First-principles data

| formula | space group | case | method | remark | intrinsic resistivity at 300 K [uOhm cm] | experiment |
|---|---|---|---|---|---|---|
| Al | Fm-3m | at 5 GPa | DFT-r2SCAN | - | 1.7 | Al (fcc, Fm-3m) at ambient pressure: resistivity 2.7 μΩ cm (298 K) |
| titanium diantimonide | No. 140 | ε_biax = +1.5% in the (001) plane | DFT-r2SCAN | doubtful | 56.7 | - |
| Ru2GeTi | P4/mmm | - | DFT-r2SCAN | - | 26.7 | - |
| niobium(III) nitride | No. 189 | - | DFT-r2SCAN | - | 14.5 | NbN (phase not stated): resistivity 58 μΩ cm |
| Ti2AlN | P63/mmc | -2.4% biaxial strain in the (0001) plane | DFT-PBEsol | - | 16.5 | unstrained Ti2AlN (P63/mmc): resistivity 39 μΩ cm (295 K) |
| WVN2 | No. 187 | - | DFT-r2SCAN | - | 16.6 | - |
| MgCu2-type ZrZn2 | - | -1% strain applied along the [001] axis | DFT-r2SCAN | doubtful | 89.9 | - |
| bcc elemental tantalum | - | at 3 GPa | DFT-r2SCAN | - | 13.4 | Ta (bcc, Im-3m) at ambient pressure: resistivity 12.45 μΩ cm (298 K) |
| gamma titanium monoaluminide | - | at 5 GPa | DFT-PBEsol | - | 18.3 | TiAl (phase not stated) at ambient pressure: resistivity 48.5 μΩ cm (fused sample) |
| gamma-CuTi-type ZrAg | - | +1.2% strain applied along the [110] axis | DFT-PBEsol | - | 15.2 | - |
| MoTaW2 | P4/mmm | - | DFT-PBEsol | - | 4.0 | - |
| beryllium | No. 194 | - | DFT-r2SCAN | doubtful | 3.2 | resistivity 4 μΩ cm (298 K, conductivity) |